First-principles data

[r2SCAN] NdCuSb2 (space group P4/nmm) (remark: 4f moments left out): total magnetic moment per atom = 0.00 μ_B/atom
[r2SCAN] Zr2SiS2 (space group P4/nmm): total magnetic moment per atom = 0.00 μ_B/atom
[PBEsol] Zr2TaNb6Pb (space group Pmma): total magnetic moment per atom = 0.00 μ_B/atom
[HSE06] CuSbTeSe (space group P3m1): total magnetic moment per atom = 0.00 μ_B/atom
[r2SCAN] LiCu2Al (space group Fm-3m): total magnetic moment per atom = 0.00 μ_B/atom
[r2SCAN] D03 Fe3Ge: total magnetic moment per atom = 1.79 μ_B/atom [experiment: saturation moment per atom = 1.323 μB (saturation magnetisation)]
[r²SCAN+D4] Lu2Hg9Ge4F24 (space group P-1): total magnetic moment per atom = 0.00 μ_B/atom
[r²SCAN+rVV10] Bi-II: total magnetic moment per atom = 0.00 μ_B/atom
[r2SCAN] PdGeSe (space group Pca21): total magnetic moment per atom = 0.00 μ_B/atom
[r2SCAN] lithium niobate-type MgTiO3: total magnetic moment per atom = 0.00 μ_B/atom
[r²SCAN+D4] Pt5Te6 (space group P-31c): total magnetic moment per atom = 0.00 μ_B/atom
[r²SCAN+rVV10] NaC5AsO (space group R3m): total magnetic moment per atom = 0.00 μ_B/atom